Simulation summary

trigonal copper scandium gallium oxide (Cu₂ScGaO₄) (#164) by SevenNet-l3i5+D3(BJ) (machine-learned potential) → C44 21.63 GPa, Poisson's ratio (Hill) 0.363, longitudinal wave speed cL in a polycrystal 6.374 km s⁻¹, polycrystalline transverse sound velocity 2.955 km s⁻¹, θD from the mean sound velocity 434.2 K
orthorhombic PbCsClI₂ (#47), pressurized to 4 GPa by PET-OMAD-S (machine-learned potential) → mean atomic volume 36 Å³ per atom
triclinic GeSiN₂O (#1), P1 chemical order, 64% hetero-pairs by PBEsol+D3(BJ) (remark: doubtful: it includes the strain energy of another functional's geometry) → energy relative to the ordered Cm structure 5.137 meV atom⁻¹
ZrVC2 (R-3m) by optB86b-vdW → computed VBM–CBM gap 0.0 eV
In5P4As (Cm) by GFN1-xTB (tight binding) → θD from the mean sound velocity 245.1 K
rhombohedral ordered Ge₁.₅Si₁.₅N₄ (#146), uniaxial [0001] strain of -0.75% by MACE-MPA-0 (machine-learned potential) → mean atomic volume 11 Å³ per atom
CrBiMoSb3 (Pm), -1.2% uniaxial strain along [100] by PW91 (remark: doubtful) → mean atomic volume 25 Å³ per atom
LiBiO2 (P4mm), +1.5% biaxial strain in the (100) plane by PBE+D3(BJ) → computed VBM–CBM gap 1.5 eV
tetragonal ordered Ge₂.₅Si₀.₅N₄ (#82) by PBE → mean atomic volume 11 Å³ per atom
rhombohedral TiVSiN (#160), pressurized to 1.5 GPa by PBE → mean atomic volume 12 Å³ per atom
orthorhombic ordered Ta₀.₅Nb₀.₅P (#25) by PBEsol → lowest optical-branch frequency at the BZ center (negative for an imaginary mode) 123.4 cm⁻¹
rhombohedral zinc gallium sulfide (ZnGa₂S₄) (#166) by r2SCAN+D3(BJ) → mean atomic volume 20 Å³ per atom
NbSSe, 2D sheet by PBE (remark: doubtful) → workfunction 6.0 eV
rhombohedral manganese tin selenide (MnSnSe₃) (#146) by r²SCAN → electronic density of states near the Fermi level (within about 0.2 eV) 0.424 states/eV per atom, spin polarization near EF 38.81 %, largest local spin magnetic moment μ_spin 4.243 μ_B
cubic ordered Sn₀.₂₅Si₀.₇₅C (#215), uniaxially strained by -3.6% along [111], zero transverse strain by HSE06@PBE → computed VBM–CBM gap 2.3 eV
wurtzite BP (#186), pressurized to 2.5 GPa by WC → lowest optical-branch frequency at the BZ center (negative for an imaginary mode) 204.9 cm⁻¹
tetragonal ordered In₁.₅Ga₀.₅NAs (#115), under biaxial strain of -2% in the (100) plane by PBE+D3 → electronic density of states near the Fermi level (within about 0.4 eV) 0.153 states/eV per atom
monoclinic gallium aluminum arsenide (Ga₂AlAs₃) (#8) by MACE-MPA-0 (machine-learned potential) → lowest optical-branch frequency at the BZ center (negative for an imaginary mode) 56.37 cm⁻¹
CdMn2O3 (C2/m), spins alternating (010) planes by PBEsol → mean atomic volume 11 Å³ per atom
trigonal Zr₃C₂N (#162) by PBEsol → electronic density of states near the Fermi level (within about 0.4 eV) 0.324 states/eV per atom, energy relative to the ordered P6322 structure 5.254 meV atom⁻¹
BaS2 (C2/c), +2% biaxial strain in the (001) plane by PBEsol → lowest optical-branch frequency at the BZ center (negative for an imaginary mode) 68.80 cm⁻¹, mean electronic dielectric constant ε∞ 5.316, zero-frequency electronic refractive index (directional average) 2.306
wurtzite AlSb (P63mc) by WC → mean atomic volume 29 Å³ per atom; vs observed: AlSb (F-43m): volume 28.86 Å³/atom (diffraction)
MoVP2I2 (P-6m2) by r2SCAN+rVV10 → mean atomic volume 25 Å³ per atom
monoclinic ordered Sn₀.₅Ge₁.₅SiP₄ (#6) by PBEsol → ΔEf 0.1 eV/atom
orthorhombic ordered Sn₀.₅Ge₀.₁₂₅Si₀.₃₇₅ (#25) by r²SCAN → ΔEf 0.1 eV/atom
CsCl-type FeV by PBE → electronic density of states near the Fermi level (within about 0.2 eV) 1.155 states/eV per atom, Fermi velocity averaged over the Fermi surface 3.140 10⁵ m/s, spin polarization near EF 56.70 %, largest local spin magnetic moment μ_spin 1.314 μ_B; vs observed: ordered moment 1.14 μB (CsCl type, ordered, for Fe, approximate, derived from sublattice moments of 80% ordered sample)
orthorhombic ordered W₀.₅Mo₀.₅N (#25), under biaxial strain of -1% in the (100) plane by PBEsol → electronic density of states near the Fermi level (within about 0.2 eV) 0.501 states/eV per atom, energy relative to the unstrained structure 4.895 meV atom⁻¹, average of the two in-plane principal stresses (tension taken as positive) -8.049 GPa
TiZr2O6 (Immm), at 4 GPa by PBEsol (remark: doubtful) → directional harmonic mean hole mass ⟨1/mh*⟩⁻¹ 0.657 m0
β-MoHg₂O₄ (#14) by HSE06@PBE → computed VBM–CBM gap 2.9 eV
hexagonal molybdenum rhenium sulfide (MoReS₄) (#187) by LDA (remark: doubtful: it includes the strain energy of another functional's geometry) → ΔEf -0.8 eV/atom
MoO3, sheet, +1.2% biaxial strain in its plane by PBEsol → energy relative to the unstrained structure 1.915 meV atom⁻¹, mean in-plane 2D stress (positive = tensile) 1.892 N/m
monoclinic Ge₂Sb₂Te₅ (#8), uniaxial [001] strain of -3% by HSE06 → computed VBM–CBM gap 0.0 eV; vs observed: unstrained Ge2Sb2Te5 (alloy, P-3m1): optical gap 0.5 eV (optical absorption edge)